Simulation summary

With revPBE, we obtain for GaY3As4 (P3m1) (at 8 GPa) a V/N of 26.4 Å³/atom.
Calculations on Sn2Ge3Pb3 (P3m1) with DFT (PBE) (remark: doubtful) yield a DOS within ~0.2 eV of E_F of 0.294 states/eV per atom.
With DFT (PBEsol), we obtain for Si2GeO6 (C222) (-1% biaxial strain in the (010) plane) a strain energy of 1.683 meV per atom and a mean in-plane stress (negative in compression) of -1.760 GPa.
Calculations on PbSnSeTe (P4/mmm) (+3% uniaxial strain along [001]) with PET-OMAD-S (machine-learned potential) yield a strain energy of 8.880 meV per atom and a uniaxial tensile stress (negative in compression) of 2.992 GPa.
Calculations on MoO2 (Fm-3m) with r²SCAN+D3(BJ) yield a largest local spin magnetic moment μ_spin of 1.824 μB and an E − E(Fd-3m) of -351.2 meV per atom.
With PBE+D3(BJ), we obtain for 2H-PbI2 (P-3m1) (-1.2% biaxial strain in the (0001) plane) a lowest optical-branch frequency at the BZ center (negative for an imaginary mode) of 63.53 1/cm, a direction-averaged optical dielectric constant of 6.319 and a directionally averaged long-wavelength refractive index of 2.514. Measurements on unstrained PbI2 (2H, P-3m1) find an electronic permittivity of 6.1 (in the basal plane). Measurements on unstrained PbI2 (P-3m1) find a refractive index of 2.7.
Calculations on Ruddlesden-Popper ZrSr2O4 (I4/mmm) (-2.4% uniaxial strain along [001]) with WC (remark: doubtful) yield an electron effective mass m* of 0.50 mₑ.
Calculations on CuInTe2 (P3m1) with PET-MAD-S 1.6 (machine-learned potential) yield an elastic stiffness constant C44 of 11.76 GPa, a Poisson's ratio ν_H in the Hill approximation of 0.332, a polycrystalline longitudinal elastic wave velocity v_l of 3.381 km s⁻¹, an isotropic aggregate V_S of 1.697 km s⁻¹ and a θ_D from elastic constants of 181.9 K. In experiments on CuInTe2 (I-42d), the longitudinal speed of sound is 3.516 km/s (polycrystal, 295 K, ultrasonic pulse-echo), the transverse speed of sound is 1.85 km/s (at room temperature, by ultrasonic pulse-echo, on a polycrystal) and the Debye temperature is 195 K (calorimetric, specific heat). In experiments on CuInTe2 (I-42d), the Poisson's ratio is 0.313.
Calculations on PtTe (R-3m) (+2% biaxial strain in the (0001) plane, other dimensions held) with DFT-LDA yield a DOS within ~0.2 eV of E_F of 0.497 states/eV per atom and an average band velocity magnitude at E_F of 7.676 10⁵ m/s.
With PBEsol+D3(BJ), we obtain for Al2GaN3 (P3m1) (P3m1 order with 33% unlike pairs) a calculated band gap of 3.18 eV. When Al2GaN3 (alloy, P63mc) is measured, the band gap is 4.87 eV (film, optical transmittance and reflectance).
With DFT (PBE), we obtain for HfAu4S4 (I-42m) a theoretical density of 8.677 g/cm³, an average nearest-neighbor distance of 2.509 Å, a lattice parameter along the a axis of 5.980 Å, a lattice parameter c of 11.71 Å and a Hf-site bond length averaged over the 4 nearest neighbours of 2.490 Å.
With r2SCAN meta-GGA, we obtain for LaCa2CP (P4mm) (+1.5% biaxial strain in the (001) plane) a DOS within ~0.2 eV of E_F of 0.057 states/eV per atom, a strain energy of 2.901 meV per atom and a mean in-plane stress (negative in compression) of 1.197 GPa.